Simulation summary

tetragonal Co2AuSn (P4/mmm, No. 123), (100) biaxial strain, ε = -1%; LDA (VWN); net magnetization: 0.3 μ_B/atom
Ta2MoOs (Fm-3m), +3% biaxial strain in the (111) plane; BEEF-vdW; cell volume per atom: 17 Å³/atom
rhombohedral Pt2Ag3 (R-3m, No. 166); MS-B86bl; average DOS within approximately ±0.2 eV of the Fermi level: 0.379 states/eV per atom
Ti4C2PSe (P-6m2); r2SCAN; average DOS within approximately ±0.2 eV of the Fermi level: 0.395 states/eV per atom; polycrystalline shear modulus in the Voigt-Reuss-Hill approximation: 134.9 GPa; E_Hill: 325.1 GPa; C11: 332.2 GPa; C12: 93.27 GPa; C13: 109.7 GPa
tetragonal Pb4SSe2Te (P4mm, No. 99); PBEsol; lattice constant a: 4.349 Å; cell parameter along the c axis: 12.37 Å; mass density: 8.132 g/cc; mean nearest-neighbor separation: 2.949 Å
tetragonal Ru3PtNiAl5 (P4mm, No. 99), shear strain of +3% between the [001] and [100] directions; PBEsol; computed VBM–CBM gap: 0.0 eV
rhombohedral AgTi4 (R-3m, No. 166), lattice parameters set to AgAl4 values; HSE06; average DOS within approximately ±0.2 eV of the Fermi level: 0.766 states/eV per atom
orthorhombic cesium lead bromide (Pnma, No. 62), ε_[001] = +2%, uniaxial; DD-r²SCANH; computed VBM–CBM gap: 4.7 eV
tetragonal BaPtPb3 (I4mm, No. 107); PBEsol; C44: 13.76 GPa; Voigt-Reuss-Hill Poisson ratio ν_VRH: 0.372; polycrystalline longitudinal sound velocity: 2.697 km s⁻¹; aggregate shear-wave velocity VS: 1.219 km s⁻¹; Debye temperature from elastic constants: 132.9 K
Sr4AuAg3 (Pmm2); SevenNet-0 (machine-learned potential) (remark: without LO-TO splitting); maximum zone-center phonon frequency (no LO-TO splitting): 99 cm^-1
tetragonal TiAgCo2 (P4/mmm, No. 123); PBEsol; average DOS within approximately ±0.2 eV of the Fermi level: 0.690 states/eV per atom; mean carrier speed at the Fermi energy: 2.229 10⁵ m/s; spin polarization ratio near the Fermi energy: -82.65 %; polycrystalline shear modulus in the Voigt-Reuss-Hill approximation: 99.92 GPa; E_Hill: 255.9 GPa; C11: 296.7 GPa
monoclinic Mn2Ru5RhGa4 (Cm, No. 8), under biaxial strain of +3% in the (010) plane, other dimensions fixed; CHGNet 0.3.0 (machine-learned potential) (remark: not the ground state); ΔE vs. the undeformed cell: 28.54 meV per atom; mean in-plane stress σ∥ (positive = tensile): 10.29 GPa
rhombohedral GeBiTe3 (R-3, No. 148); rev-vdW-DF2; cell volume per atom: 34 Å³/atom
InGaNSb (P3m1); r2SCAN; average DOS within approximately ±0.2 eV of the Fermi level: 0.276 states/eV per atom
monoclinic Hf2Ta2C3 (C2/m, No. 12); MACE-MPA-0 (machine-learned potential); bulk modulus B0: 243 GPa
tetragonal Li2MnCl4 (I-42m, No. 121), under biaxial strain of +2.4% in the (001) plane, other dimensions fixed; PBEsol; highest spin magnetic moment among all atomic sites: 4.337 μB; magneto-crystalline anisotropy energy per atom (positive values indicate an easy axis): -0.003 meV per atom; MAE per unit volume (positive for easy-axis anisotropy): -0.022 MJ/m³; orbital moment of the most magnetic element: 0.003 μB; ΔE vs. the undeformed cell: 1.363 meV per atom; mean in-plane stress σ∥ (positive = tensile): 0.523 GPa
double perovskite strontium aluminum tantalate, ε_[110] = +2%, uniaxial; r2SCAN; computed VBM–CBM gap: 4.0 eV
monoclinic CaGa4O7 (C2/c, No. 15); r²SCAN50; computed smallest valence-to-conduction band gap at the same k-point: 7.835 eV
tetragonal CdHgSe2 (P4/mmm, No. 123); r2SCAN; cell volume per atom: 23 Å³/atom
wurtzite-derived Zn2PN3, ε_[100] = -1.2%, uniaxial; GLLB-SC; conduction-band effective mass: 0.33 mₑ
rhombohedral Nb4C3P (R-3m, No. 166); PBEsol; minimum optical phonon frequency ω_min at the Γ point (imaginary modes negative): 102.8 cm^-1
tetragonal Y4Ag3Hg (P4/mmm, No. 123); LDA (remark: doubtful: it includes the strain energy of another functional's geometry); heat of formation: -0.4 eV/atom
tetragonal Mo2IrGe2 (P4/mbm, No. 127); PBEsol+DMFT; maximum long-time d-shell magnetic moment in the paramagnetic phase: 0.270 μB; highest instantaneous on-site magnetic moment of the d electrons: 1.810 μB; quasiparticle mass enhancement: 1.205
CdSn5Te6 (C2/m), +2% biaxial strain in the (001) plane; PBEsol; cell volume per atom: 31 Å³/atom
monoclinic As4Se2S3 (C2/c, No. 15); r²SCAN+D3(BJ); cell volume per atom: 26 Å³/atom
orthorhombic Mn2Pt3Au3 (Pmmm, No. 47); r2SCAN; minimum optical phonon frequency ω_min at the Γ point (imaginary modes negative): 68.20 cm^-1
hexagonal ZrAuGa (P63/mmc, No. 194); PBEsol; bulk modulus B0: 140 GPa
triclinic C20H10N4S2 (P-1, No. 2), at a pressure of 1 GPa; r²SCAN+D3(BJ); minimum optical phonon frequency ω_min at the Γ point (imaginary modes negative): 27.56 cm^-1
tetragonal LiLuCl4 (I41/a, No. 88), (100) biaxial strain, ε = -1.2%; PBEsol (remark: doubtful); directionally averaged hole effective mass (harmonic mean): 1.549 mₑ
hexagonal SmCo3B2 (P6/mmm, No. 191); MVS (remark: doubtful); net magnetization: 0.7 μ_B/atom; vs expt.: saturation moment per atom = 0.03 μB (powder, 4.2 K, magnetization in fields to 5 T)
monoclinic BaPd2As2 (C2/m, No. 12), at a pressure of 3 GPa; SOGGA; cell volume per atom: 20 Å³/atom
Sr2PbO4 (P21/c); MACE-MPA-0 (machine-learned potential); bulk modulus B0: 62 GPa